Computed values

- MgCd4S5 (space group I-4m2): r2SCAN meta-GGA bulk modulus 61 GPa
- GaBP₂ (space group P-4m2), at 8 GPa: DFT (PBEsol) (remark: doubtful: the gap is so narrow that the bands may be crossed or inverted) theoretical smallest direct gap 0.479 eV
- AgCu₂Al (space group P4/mmm): BLYP density of states within about 0.2 eV of the Fermi level 0.301 states/eV per atom, mean Fermi velocity 10.79 10⁵ m/s
- CsCdSb (space group P4/nmm): PET-MAD-S 1.6 (machine-learned potential) volume 36.8 Å³ per atom
- HfRuI₆ (space group P-31m): HISS theoretical band gap 2.97 eV
- WMoAl2 (space group Cmmm): r2SCAN meta-GGA volume 15.2 Å³ per atom
- Cs4AuBr2Cl (space group P2/m): r2SCAN meta-GGA mean distance from Br to its 6 nearest neighbours 3.645 Å
- Pb₄CdSe₂Te₃ (space group R3m): DFT-LDA (remark: without LO-TO splitting) highest zone-center phonon frequency 139 cm⁻¹
- Ge₄SSe₂Te (space group P4mm): DFT (PBEsol) (remark: without LO-TO splitting) highest zone-center phonon frequency 254 cm⁻¹
- Sc₃Al₂N₅ (space group R-3m): evGW0@r²SCAN theoretical band gap 1.66 eV
- chalcopyrite AgFeSe₂: DFT (PBEsol) net magnetic moment 0.00 μB per atom
- Au4CuIn (space group P3m1): HSE06 hybrid DFT theoretical band gap 0.00 eV
- Co2GaAl (space group Fm-3m): PET-OMAD-S (machine-learned potential) shear modulus (Hill average) 88.87 GPa, Young's modulus (Hill average) 229.3 GPa, elastic constant C11 247.4 GPa, elastic constant C12 149.2 GPa, elastic constant C44 132.2 GPa, Poisson's ratio (Hill average) 0.290
- RuCuAl₆ (space group Cmmm): DFT (PBEsol) resistivity at 300 K 15.7 μΩ cm
- In3Al2As3Sb2 (space group R3m): r2SCAN meta-GGA lattice constant a 4.330 Å, lattice constant c 53.20 Å, density 4.997 g/cm³, mean distance to the nearest neighbour 2.606 Å, shortest distance from As to its first shell of neighbours 2.455 Å, longest distance from As to its first shell of neighbours 2.662 Å
- RhPt₃Zn₄ (space group P4/mmm): r²SCAN+SOC density of states within about 0.2 eV of the Fermi level 0.191 states/eV per atom
- GeS2 (space group I-42d), -1.2% uniaxial strain along [110]: MACE-MPA-0 (machine-learned potential) (remark: without LO-TO splitting) highest zone-center phonon frequency 351 cm⁻¹
- RbMgAsCl6 (space group P312): PET-OMat-S (machine-learned potential) formation energy -1.56 eV per atom
- TaMoN₂ (space group Pmm2): HSE06 hybrid DFT formation energy -0.78 eV per atom
- GaAl₃N₄ (space group P-4m2), -3.6% biaxial strain in the (001) plane, other dimensions held: sX-LDA theoretical smallest direct gap 4.466 eV [measured: Al0.75Ga0.25N (alloy, wurtzite, P63mc): band gap 5.25 eV (film, 300 K, deep-UV photoluminescence)]
- K₂NbAsO₆ (space group Fm-3m): mBJ (remark: doubtful) hole mass (harmonic mean over directions) 1.642 m_e
- AlPS₄ (aluminum thiophosphate) (space group P222): PET-OMAD-S+D3(BJ) (machine-learned potential) (remark: doubtful: it relaxed to a cell whose proportions differ from the given one's by over 8%) volume 22.8 Å³ per atom [measured: volume 23.99 Å³/atom (diffraction)]
- ZnMoS₄ (space group P2/c): DFT-LDA (remark: doubtful: it includes the strain energy of another functional's geometry) formation energy -0.47 eV per atom
- Sr₄Au₄As₃P (space group Imm2), -1.5% biaxial strain in the (001) plane, other dimensions held: DFT (PBEsol) lowest optical phonon at the zone centre (negative if imaginary) 19.13 cm⁻¹